Simulation summary

LaAlPb (space group No. 109) / r²SCAN / net spin moment: 0.00 μB/atom
VGaAl2 (space group No. 131) / r²SCAN / net spin moment: 0.00 μB/atom
AcSnO2Br (space group I4mm) / r²SCAN / net spin moment: 0.00 μB/atom
ZrZnInAl (space group No. 123) / r²SCAN / net spin moment: 0.00 μB/atom
SrPd2In2 (space group No. 139) / r²SCAN / net spin moment: 0.00 μB/atom
Sc5B6 (space group No. 166) / r²SCAN / net spin moment: 0.09 μB/atom
Sr2GaGeN (space group No. 11) / HSE / net spin moment: 0.00 μB/atom
tetragonal perovskite KCdF3 / r²SCAN / net spin moment: 0.00 μB/atom
SnSb2Te (space group No. 160) / r²SCAN+rVV10 / net spin moment: 0.00 μB/atom
TbTa4C5 (space group R-3m) / r²SCAN (remark: 4f moments left out) / net spin moment: 0.00 μB/atom
NiAs-type RhBi / r²SCAN / net spin moment: 0.00 μB/atom
Li2PdF6 (space group P-31m) / r²SCAN+rVV10 / net spin moment: 0.00 μB/atom
MgNb2O6 (space group Pbcn) / HSE / net spin moment: 0.00 μB/atom
ZrBe2H2 (space group P-3m1) / r²SCAN / net spin moment: 0.00 μB/atom
MgZrF6 (space group No. 148) / r²SCAN / net spin moment: 0.00 μB/atom
CaNiCu4 (space group No. 187) / r²SCAN / net spin moment: 0.00 μB/atom
LiTlHfTe3 (space group No. 63) / r²SCAN / net spin moment: 0.00 μB/atom
Mn3As2 (space group No. 38) / r²SCAN / net spin moment: 0.00 μB/atom [lab value: Mn3As2 (C2/m): saturation moment per atom 0.1938 μB (magnetometry)]
HgCrO4 (space group No. 141) / r²SCAN+rVV10 / net spin moment: 0.00 μB/atom
TiNb2B4 (space group No. 71) / r²SCAN / net spin moment: 0.00 μB/atom
TiPd3Zn2H (space group No. 123) / r²SCAN / net spin moment: 0.00 μB/atom
Y3InN (space group Pm-3m) / r²SCAN / net spin moment: 0.00 μB/atom
Ti2Cu (space group I4/mcm) / r²SCAN / net spin moment: 0.00 μB/atom
ScPd5H2 (space group No. 65) / r²SCAN / net spin moment: 0.00 μB/atom